First-principles data

ordered Hf0.5Zr0.5SeTe (P3m1, No. 156)
functional: rVV10
formation enthalpy: -1.0 eV per atom

ordered Ga0.5Al0.5BN2 (R3m, No. 160), (0001) biaxial strain, ε = -1%
functional: PET-MAD-S 1.6 (machine-learned potential)
E(ε) − E(0): 3.119 meV/atom
mean in-plane stress σ∥ (positive = tensile): -6.084 GPa

V (Pm-3n, No. 223)
functional: PET-OMAD-S (machine-learned potential)
volume: 13 Å³ per atom
experiment: V (Im-3m): volume = 13.83 Å³/atom (298 K, diffraction)

Fe2Pt5Co (I4/mmm, No. 139)
functional: BLYP
calculated electronic band gap: 0.0 eV

MnAgO2 (C2/m, No. 12), (100) biaxial strain, ε∥ = +2%, ε⊥ = 0
functional: mBEEF
remark: not the ground state
net spin moment: 1.0 Bohr magnetons per atom

PdGe (P213)
functional: MACE-MPA-0 (machine-learned potential)
formation enthalpy: -0.4 eV per atom

SrGaAs (P3m1)
functional: BEEF-vdW
electron effective mass m*: 0.36 m_0

Au4CuMg2 (I4/mmm, No. 139)
functional: TM
formation enthalpy: -0.2 eV per atom